Calculated properties

PBE0 predicts that geikielite (MgTiO3) in R-3 has a highest Γ-point phonon frequency including LO-TO splitting of 834 cm⁻¹.
Experiment gives Ba3V2O8 (R-3m) a = 5.781, c = 21.289 Å (powder X-ray diffraction). r²SCAN gives Ba3V2O8 in R-3m a unit-cell edge length a of 5.810 Å and a c of 21.468 Å.
As measured, ZrAl3 (I4/mmm) has a formation enthalpy of -206.4 kJ/mol (D023 tetragonal (tI16), 298 K, solution calorimetry in liquid Al). vdW-DF-cx predicts that D023 zirconium trialuminide has an E$_f$ of -0.50 eV per atom.
As measured, Na3SbS4 (P-421c) has a volume of 23.39 Å³/atom (diffraction). vdW-DF3-opt2 gives tetragonal Na3SbS4 in P-421c a volume per atom of 22.7 Å³ per atom.
Experimentally, LiMnPO4 (Pnma) has a refractive index of 1.673 (lithiophilite, olivine type, at 589 nm, middle principal value, natural mineral) and a size of the birefringence of 0.014 (lithiophilite, at 589 nm, approximate maximum birefringence). HSE predicts that olivine lithium manganese(II) phosphate (on the r2SCAN+D3 structure) (remark: on the structure from r²SCAN+D3, of the electrons alone, at long wavelengths) has a RI of 1.68 and a double refraction of 0.0144.
In experiments on WC (P-6m2), the longitudinal speed of sound is 6.89 km/s (ultrasonic), the transverse speed of sound is 4.4 km/s (ceramic, 98.5% dense, sound velocity measurement) and the Debye temperature is 621 K (calorimetric, per gram-atom basis, average or preferred value, low-temperature heat capacity). GGA-PBE predicts that hexagonal tungsten monocarbide in P-6m2 has a longitudinal elastic wave velocity of 7.02 km/s, a v$_T$ of 4.27 km/s and a θ$_D$ of 638 K.
HSE predicts that RbClO3 in R3m (remark: the highest of several in any direction) has a LO phonon frequency at Γ of 1071 cm⁻¹.
When HfN (Fm-3m) is measured, a = 4.526 Å (cubic). GGA-PBEsol predicts that rocksalt hafnium(III) nitride in Fm-3m has a unit-cell edge length a of 4.504 Å.